Computed values

[PBEsol] NaYSi₂O₆ (P4/mmm, no. 123), pressure: 4 GPa: length of lattice vector a = 3.529 Å, unit-cell parameter c = 7.141 Å, crystallographic density D_x = 4.929 g/cm³, average nearest-neighbor distance = 1.900 Å
[r2SCAN] ordered Mg₀.₅Zn₀.₅SnO₃ (R3, no. 146), pressure: 2 GPa: electron effective mass = 0.27 m_e
[PBEsol] In₂Ga₃AlSb₆ (P3m1, no. 156), ε_biax = +1% in the (0001) plane: mean atomic volume = 31 Å³ per atom
[PBE] CoNi₄B₂Si (I4/mcm, no. 140): length of lattice vector a = 5.488 Å, unit-cell parameter c = 10.05 Å
[GFN1-xTB (tight binding)] ordered Sn₀.₂₅Ge₀.₆₂₅Si₀.₁₂₅ (Pm, no. 6), +4.5% strain applied along the [100] axis: ΔE vs. the undeformed cell = 10.71 meV atom⁻¹, uniaxial normal stress (compression negative) = 3.110 GPa
[PET-OMat-S (machine-learned potential)] h-magnesium oxide (remark: without LO-TO splitting): highest phonon wavenumber at q = 0 (without LO–TO splitting) = 521 cm^-1; vs observed: MgO (rocksalt, Fm-3m): highest zone-centre phonon 401 cm⁻¹ (powder, IR absorption)
[vdW-DF-C09] CdSnO₂ (P4mm, no. 99), pressure: 1 GPa (remark: doubtful: it relaxed to a cell whose proportions differ from the given one's by over 8%): calculated direct gap E_g,dir = 1.301 eV
[PBE] selenium (Pm3̄m, no. 221): mean atomic volume = 23 Å³ per atom; vs observed: Se (P21/c): volume 29.81 Å³/atom (299 K, diffraction)
[PBE+U] Tl₄MnF₇ (I4̄m2, no. 119): highest spin magnetic moment among all atomic sites = 3.870 μ_B
[PET-MAD-S 1.6 (machine-learned potential)] Y₄GaN₅ (R3m, no. 160): mean atomic volume = 17 Å³ per atom
[r2SCAN] Na3AsSe3 (R3c), on the lattice of Ag3AsSe3: average nearest-neighbor distance = 2.590 Å, mean Na-site bond distance (CN = 3) = 2.893 Å
[PW91] MgSn₃O₄ (Pm, no. 6) (remark: doubtful: it includes the strain energy of another functional's geometry): formation enthalpy = -1.5 eV/atom
[PET-OMat-S+D3(BJ) (machine-learned potential)] ordered Ti₀.₅Hf₀.₅SSe (P3m1, no. 156): formation enthalpy = -1.4 eV/atom
[PBEsol] RuCuAl₄ (P4/mmm, no. 123): lowest zone-center optical phonon frequency (negative if imaginary) = 110.7 cm^-1
[MACE-MPA-0 (machine-learned potential)] SnZn₅S₃Se₃ (P3m1, no. 156): mean atomic volume = 24 Å³ per atom
[r2SCAN] InGaAlN3 (P3m1): directionally averaged hole effective mass (harmonic mean) = 0.647 m_e
[PBE] Al₃V₃As₈ (R3, no. 146) (remark: doubtful: it includes the strain energy of another functional's geometry): formation enthalpy = 0.0 eV/atom
[PBE] BiSb₃Si₄O₁₄ (R3̄m, no. 166): electron effective mass = 0.39 m_e
[SevenNet-l3i5 (machine-learned potential)] MoRu₂Al (Fm3̄m, no. 225): mean atomic volume = 14 Å³ per atom
[GFN1-xTB (tight binding)] SnW₂MoS₈ (P3m1, no. 156) (remark: doubtful: it relaxed to a cell whose proportions differ from the given one's by over 8%): mean atomic volume = 17 Å³ per atom
[PET-MAD-S 1.6+D3(BJ) (machine-learned potential)] ordered In₀.₅Ga₀.₅Sb (Cc, no. 9): Hill-averaged shear modulus G_H = 24.42 GPa, Young's modulus E in the Hill approximation = 62.30 GPa, highest zone-center phonon frequency of the computed cell = 207.9 cm^-1, ΔE relative to the P3m1 configuration = -3.573 meV atom⁻¹
[HSE06] GeSi5N8 (I-4): calculated direct gap E_g,dir = 5.614 eV
[PBE+D3(BJ)] NbSe2 (P63/mmc): length of lattice vector a = 3.424 Å, unit-cell parameter c = 12.17 Å, crystallographic density D_x = 6.742 g/cm³, average nearest-neighbor distance = 2.593 Å, shortest bond length from Se to its first coordination sphere = 2.593 Å, longest Se–X distance (X = first-shell neighbor) = 2.593 Å; vs observed: a = 3.45, c = 12.54 Å (X-ray diffraction), density 6.3 g/cm³ (2H)
[PBEsol] nickel phosphorus trisulfide, free-standing 2D crystal (remark: not the ground state): highest spin magnetic moment among all atomic sites = 1.096 μ_B
[PBE] CdMnO₂ (R3̄m, no. 166), ε_biax = +2.25% in the (0001) plane (remark: not the ground state): length of lattice vector a = 3.338 Å, unit-cell parameter c = 15.74 Å, crystallographic density D_x = 6.538 g/cm³, average nearest-neighbor distance = 2.295 Å, shortest bond length from Mn to its first coordination sphere = 2.255 Å, longest Mn–X distance (X = first-shell neighbor) = 2.255 Å
[PBE] L10 CoPt (P4/mmm, no. 123): crystallographic density D_x = 15.63 g/cm³, average nearest-neighbor distance = 2.663 Å, length of lattice vector a = 2.692 Å, unit-cell parameter c = 3.724 Å, shortest Pt–X distance (X any atom) = 2.663 Å; vs observed: a = 2.691, c = 3.684 Å (diffraction); CoPt (phase not stated): density 15.7 g/cm³ (X-ray density)
[PET-OMAD-S+D3(BJ) (machine-learned potential)] KLi₆BiO₆ (R3̄m, no. 166), +1.5% strain applied along the [11̄00] axis: mean atomic volume = 10 Å³ per atom; vs observed: unstrained KLi6BiO6 (R-3m): volume 10.65 Å³/atom (293 K, diffraction)
[GW (G₀W₀@PBE)] WMoS4 (P-6m2), +3% biaxial strain in the (0001) plane, other dimensions held: calculated bandgap = 0.9 eV; vs observed: unstrained WMoS4 (alloy, P63/mmc): band gap 1.4 eV (photoluminescence at ambient conditions)
[MACE-MPA-0 (machine-learned potential)] B2 HfCo (Pm3̄m, no. 221) (remark: without LO-TO splitting): highest phonon wavenumber at q = 0 (without LO–TO splitting) = 132 cm^-1
[r2SCAN] OsAl₂ (Immm, no. 71): N(E) within ~0.4 eV of E_F = 0.565 states/eV per atom, spin polarisation in the vicinity of the Fermi level = -13.67 %, highest spin magnetic moment among all atomic sites = 0.327 μ_B
[r2SCAN] Nb₂CTi (R3̄m, no. 166): crystallographic density D_x = 6.736 g/cm³, average nearest-neighbor distance = 2.390 Å, length of lattice vector a = 3.084 Å, unit-cell parameter c = 22.06 Å, mean Ti-site bond distance (CN = 6) = 2.991 Å
[HSEsol] Li3SbNi2O6 (C2/m), C2/m order with 56% unlike pairs: highest spin magnetic moment among all atomic sites = 1.687 μ_B; vs observed: Li3SbNi2O6 (C2/m): ordered moment 1.62 μB (for Ni, low-temperature neutron powder diffraction)